Computed values

1. SnSi3C4 (space group P-43m): GGA-PBE C44 185.4 GPa, νH 0.190, Vickers hardness predicted by an empirical model 22.03 GPa, polycrystalline longitudinal elastic wave velocity vl 9.299 km s⁻¹, vt (polycrystal) 5.753 km s⁻¹, ΘD (elastic) 829.2 K
2. chalcopyrite AgInSe2 (space group I-42d): GGA-PBE C44 19.68 GPa, νH 0.358, polycrystalline longitudinal elastic wave velocity vl 3.406 km s⁻¹, vt (polycrystal) 1.600 km s⁻¹, ΘD (elastic) 174.6 K; vs measured: longitudinal speed of sound 3.296 km/s (tetragonal chalcopyrite, ceramic, ultrasonic resonance interference), transverse speed of sound 1.515 km/s (tetragonal chalcopyrite, ceramic, ultrasonic resonance interference), Debye temperature 138 K (chalcopyrite, single crystal)
3. ScAl4GaN6 (space group P3m1): PET-OMAD-S (machine-learned potential) C44 71.16 GPa
4. CuAu-type InGaAs2: LDA C44 44.32 GPa, νH 0.284, Vickers hardness predicted by an empirical model 5.107 GPa, polycrystalline longitudinal elastic wave velocity vl 4.465 km s⁻¹, vt (polycrystal) 2.454 km s⁻¹, ΘD (elastic) 279.6 K
5. MnZnSn2O6 (space group R3): PET-OMat-S (machine-learned potential) C44 28.03 GPa, νH 0.352, polycrystalline longitudinal elastic wave velocity vl 5.611 km s⁻¹, vt (polycrystal) 2.680 km s⁻¹, ΘD (elastic) 389.1 K
6. InBNP (space group P-6m2): PBE+D3(BJ) (remark: doubtful) C44 4.32 GPa, νH 0.377
7. GaAlN2 (space group P3m1): PET-MAD-S 1.6 (machine-learned potential) C44 103.0 GPa, νH 0.248, Vickers hardness predicted by an empirical model 17.81 GPa, polycrystalline longitudinal elastic wave velocity vl 8.612 km s⁻¹, vt (polycrystal) 4.984 km s⁻¹, ΘD (elastic) 742.8 K
8. In6As5N (space group P31m): PET-OMat-S+D3(BJ) (machine-learned potential) C44 20.98 GPa, νH 0.314, Vickers hardness predicted by an empirical model 3.839 GPa, polycrystalline longitudinal elastic wave velocity vl 4.036 km s⁻¹, vt (polycrystal) 2.102 km s⁻¹, ΘD (elastic) 236.7 K
9. LiMgPdSn (space group F-43m): GGA-PBEsol C44 69.76 GPa, νH 0.286, polycrystalline longitudinal elastic wave velocity vl 4.654 km s⁻¹, vt (polycrystal) 2.548 km s⁻¹, ΘD (elastic) 331.6 K
10. PtCu6 (space group R-3m): EAM (force field) C44 37.94 GPa, νH 0.362, polycrystalline longitudinal elastic wave velocity vl 4.146 km s⁻¹, vt (polycrystal) 1.928 km s⁻¹, ΘD (elastic) 281.3 K
11. FeCo2Pt4 (space group R-3m): EAM (force field) C44 58.24 GPa
12. HfSiC2 (space group P3m1): SevenNet-0 (machine-learned potential) C44 37.24 GPa, νH 0.363, polycrystalline longitudinal elastic wave velocity vl 6.211 km s⁻¹, vt (polycrystal) 2.884 km s⁻¹, ΘD (elastic) 410.9 K
13. LiCd (space group Pm-3m), at 1 GPa: GGA-PBE C44 35.39 GPa, νH 0.269
14. wurtzite InAs (space group P63mc): LDA (remark: doubtful) C44 22.01 GPa, νH 0.307, Vickers hardness predicted by an empirical model 3.981 GPa, polycrystalline longitudinal elastic wave velocity vl 4.073 km s⁻¹, vt (polycrystal) 2.151 km s⁻¹, ΘD (elastic) 236.8 K; vs measured: InAs (F-43m): Poisson's ratio 0.3, microindentation hardness 380 kgf/mm², longitudinal speed of sound 4.35 km/s, transverse speed of sound 2.35 km/s; InAs (zinc blende, F-43m): Debye temperature 247 K
15. Ge3C (space group P-4m2): PET-OMAD-S (machine-learned potential) C44 78.39 GPa, νH 0.265, Vickers hardness predicted by an empirical model 8.675 GPa, polycrystalline longitudinal elastic wave velocity vl 5.626 km s⁻¹, vt (polycrystal) 3.180 km s⁻¹, ΘD (elastic) 411.1 K
16. PdCuIn4 (space group I422): MACE-MPA-0 (machine-learned potential) C44 17.04 GPa
17. wurtzite CdO (space group P63mc): rev-vdW-DF2 C44 16.41 GPa, νH 0.424, polycrystalline longitudinal elastic wave velocity vl 4.298 km s⁻¹, vt (polycrystal) 1.562 km s⁻¹, ΘD (elastic) 206.7 K; vs measured: CdO (NaCl type, Fm-3m): Debye temperature 255 K (298 K, diffraction, X-ray Debye-Waller factors)
18. SnHfSSe3 (space group P3m1): PET-MAD-S 1.6+D3(BJ) (machine-learned potential) C44 8.81 GPa, νH 0.257
19. SnSSe (space group P3m1), cell parameters taken from ZrSSe: PET-OMAD-S+D3(BJ) (machine-learned potential) C44 16.59 GPa
20. LaRuFe2O6 (space group R3): SevenNet-l3i5 (machine-learned potential) C44 40.61 GPa
21. NaPtGe3 (space group I4mm): PET-OMat-S (machine-learned potential) C44 15.64 GPa
22. Li3In (space group Fm-3m): r²SCAN C44 27.76 GPa, νH 0.250, polycrystalline longitudinal elastic wave velocity vl 3.873 km s⁻¹, vt (polycrystal) 2.236 km s⁻¹, ΘD (elastic) 279.7 K
23. NaLiLu2O4 (space group I-4m2): MACE-MPA-0 (machine-learned potential) C44 71.53 GPa
24. Zn4GeSiO8 (space group I-4): MACE-MPA-0 (machine-learned potential) C44 60.49 GPa, νH 0.350, polycrystalline longitudinal elastic wave velocity vl 6.109 km s⁻¹, vt (polycrystal) 2.937 km s⁻¹, ΘD (elastic) 426.5 K